First-principles data

[GGA-PBEsol] cassiterite (SnO₂), +1.2% shear, axes [001] and [110] (remark: without LO-TO splitting): top optical phonon = 733 cm-1; vs experiment: unstrained SnO2 (rutile, P42/mnm): highest zone-centre phonon 779.5 cm⁻¹ (powder, 80 K, Raman spectroscopy)
[r2SCAN meta-GGA] orthorhombic Cd₂TiSe₂S₂ (space group Fmm2) (remark: without LO-TO splitting): top optical phonon = 418 cm-1
[r2SCAN+D3(BJ)-ATM] tetragonal ordered Sc₀.₂Ga₀.₈N (space group I4/m) (remark: without LO-TO splitting): top optical phonon = 664 cm-1
[r2SCAN meta-GGA] hexagonal Ca₂AuCuP₂ (space group P6̄m2), +1% biaxial strain parallel to (101̄0) (remark: without LO-TO splitting): top optical phonon = 283 cm-1